Calculated properties

crystal  space group  case  theory  remark  result  experimental value
ordered PdIn0.25Ga0.75Sn  P-43m  -  DFT (PBEsol)  -  ΔH_f -0.43 eV atom⁻¹  -
rock-salt ZrN  Fm-3m  +2.4% uniaxial strain along [001], other dimensions held  DFT (PBEsol)  -  N(E) within ~0.2 eV of E_F 0.336 states/eV per atom; mean Fermi velocity ⟨v_F⟩ 9.970 10⁵ m/s; orientationally averaged unscreened plasma frequency 8.764 eV; ω_p (basal plane) 8.844 eV; bare c-axis plasma frequency ω_p,c 8.601 eV; direction-averaged resistivity scaling figure of merit (ρ_0λ) 6.681 10⁻¹⁶ Ω m²  ZrN (Fm-3m): plasma energy = 8.08 eV (film, Drude-Lorentz fit to a published dielectric function), plasma energy = 8.07 eV (at room temperature, by spectroscopic ellipsometry, on an epitaxial film), plasma energy = 7.35 eV (film, 295 K, Drude-Lorentz fit to published optical spectra)
ordered GaP0.2As0.2Sb0.6  R3m  keeping the Al5PAsSb3 lattice  SCAN+rVV10  -  N(E) within ~0.2 eV of E_F 0.032 states/eV per atom  -
MgPtLa2N  P4/mmm  -  PET-OMat-S (machine-learned potential)  without LO-TO splitting  highest-frequency Γ mode without LO–TO splitting 591 1/cm  -
Zn8Mg  I4/mmm  -  DFT (r2SCAN)  -  N(E) within ~0.2 eV of E_F 0.265 states/eV per atom  -
Cu2MnZrSe4  Fmm2  -  DFT (PBEsol)  -  maximum zone-centre phonon frequency ω_max of the modelled cell 266.5 1/cm; maximum site-projected spin moment 4.060 μ_B  -
HfNb3CN3  I4mm  -  MACE-MPA-0 (machine-learned potential)  -  min. optical phonon freq. at Γ (imag. as negative) 82.84 1/cm  -
ottemannite (Sn2S3)  Pnma  +1.5% uniaxial deformation along [010], cell otherwise fixed  PBEsol0  -  min. optical phonon freq. at Γ (imag. as negative) 29.48 1/cm  -
Mo2GaC MAX phase  P63/mmc  -  DFT (r2SCAN)  -  cell volume per atom 13.2 A^3/atom  -
MnCo2Ga3  P4/mmm  -  DFT (LDA)  -  net magnetization 0.41 μB per atom  -
CaRb2Cl4  I4/mmm  -  vdW-DF-cx  -  electron effective mass 0.43 m0  -
ScAl5N6  P3m1  -1.5% biaxial strain in the (0001) plane  PET-OMAD-S (machine-learned potential)  -  direction-averaged lattice contribution to the thermal conductivity at room temperature 103.9 W m-1 K-1; 300 K lattice thermal conductivity (LTC) transverse to the c axis 134.0 W m-1 K-1; κ_ph ∥ c at room temperature 43.71 W m-1 K-1; average lattice thermal conductivity of the isotopically pure crystal at room temperature 104.0 W m-1 K-1  -
Mo2Nb  P4/mmm  -  DFT (PBEsol)  -  bulk modulus B_0 247 GPa  -
BiGa2SbSe4Te2  Cm  keeping the In2BiSbSe4Te2 lattice  rVV10  doubtful: the gap is so narrow that the bands may be crossed or inverted  calculated E_g (direct) 0.329 eV  -
SiO2  P1  -  DFT (r2SCAN)  -  ΔH_f -2.97 eV atom⁻¹  SiO2 (cristobalite): formation enthalpy = -909.5 kJ/mol (298 K, marked uncertain)
PtSnTiSe6  P312  at a pressure of 6 GPa  optB86b-vdW  -  cell volume per atom 20.9 A^3/atom  -